Co7Ir5 (P3m1, #156) by AM05 (remark: not the ground state) => net magnetization 0.97 Bohr magnetons per atom
Ni2Pt2CoFe3 (Pmmm, #47) by EAM (force field) => minimum optical phonon frequency ω_min at the Γ point (imaginary modes negative) 89.69 cm⁻¹
Pb3Te2Br2 (C2/m, #12) by MS1 => V/N 38.3 Å^3/atom
Pb3SnS4 (Pmma) by DFT (PBEsol) (remark: doubtful: the cells may differ in a second way, such as a distortion that only some of them made, so their differences needn't come from the stated change) => energy per atom referenced to the Pmn21 atomic arrangement 1.550 meV atom⁻¹
Ir3Ni2 (R-3m) by r2SCAN meta-GGA (remark: doubtful: two programs disagree under PBEsol) => net magnetization 0.30 Bohr magnetons per atom
Al2LuLaO6 (P-3m1, #164) by r2SCAN meta-GGA => enthalpy of formation -3.45 eV per atom
HgPb2SSe2 (Cmc2_1, #36) by DFT (PBEsol) => enthalpy of formation -0.36 eV per atom
Co4FeMn3 (P4/mmm, #123) by r2SCAN meta-GGA => enthalpy of formation -0.18 eV per atom
ZrHf3S5Te3 (P3m1, #156), biaxially strained by +2.4% in the (0001) plane, cell otherwise fixed by r2SCAN+D3(BJ) => average nearest-neighbor distance 2.646 Å, minimum distance from S to its nearest neighbors 2.546 Å, largest S–ligand distance in the first coordination shell 2.585 Å
Al2Te5 (C2/c, #15), same cell size and shape as In2Te5 by r2SCAN+rVV10 => calculated electronic band gap 1.14 eV
Co3Si (Pm-3m, #221) by rev-vdW-DF2 => enthalpy of formation -0.28 eV per atom
Si3CoPt4 (C2/m) by DFT (PBEsol) => electronic DOS in a window of about ±0.2 eV centered on the Fermi energy 0.484 states/eV per atom
Zn3SiSe2F6 (P-3m1, #164) by HSE06+D3 => V/N 17.0 Å^3/atom
AlCo3Nb2 (P4/mmm, #123), ε_biax = +4.5% in the (110) plane by DFT-LDA => electronic DOS in a window of about ±0.2 eV centered on the Fermi energy 0.935 states/eV per atom
C4HClN2S2 (P21/c) by r2SCAN+D3(BJ) => minimum distance from C to its nearest neighbors 1.083 Å, largest C–ligand distance in the first coordination shell 1.448 Å
SnHgSeTe (P3m1, #156) by SCAN (remark: doubtful: it includes the strain energy of another functional's geometry) => enthalpy of formation -0.13 eV per atom
hafnium metal (Pm-3n, #223) by r2SCAN meta-GGA => V/N 22.3 Å^3/atom [observed: Hf (P63/mmc): volume = 22.38 Å³/atom (diffraction)]
Zn3Au5PdMg3 (Imm2, #44), +1% uniaxial deformation along [100] by r2SCAN meta-GGA => calculated electronic band gap 0.00 eV
CoTeCl (C2/m, #12) by MS-B86bl (remark: doubtful: it includes the strain energy of another functional's geometry) => enthalpy of formation -0.38 eV per atom
In4Hf2WO12 (P1) by DFT-LDA => electronic DOS in a window of about ±0.4 eV centered on the Fermi energy 0.277 states/eV per atom
Cd4S2SeTe (P3m1, #156) by DFT-LDA => elastic stiffness coefficient c44 13.17 GPa, ν_VRH 0.372, vL (polycrystal) 3.740 km/s, transverse elastic wave velocity in the polycrystal 1.689 km/s, Debye temperature derived from elastic moduli 188.2 K
In3Al2AsSb4 (C2) by DFT (PBEsol) => enthalpy of formation -0.12 eV per atom
white tin (elemental tin), +4.5% [110]/[001] shear strain by DFT (PBEsol) => electronic DOS in a window of about ±0.2 eV centered on the Fermi energy 0.469 states/eV per atom, Fermi velocity averaged over the Fermi surface 12.73 10⁵ m/s, strain energy per atom 3.482 meV atom⁻¹, σ_shear 0.964 GPa
Tl2LaAcTe3Se (C2/m, #12), biaxially strained by +1% in the (001) plane, cell otherwise fixed by HSE06 hybrid DFT => calculated smallest valence-to-conduction band gap at the same k-point 2.112 eV, hole conductivity effective mass (directional harmonic mean) 0.297 m_e, strain energy per atom 1.523 meV atom⁻¹, ⟨σ∥⟩ (tension positive) 0.627 GPa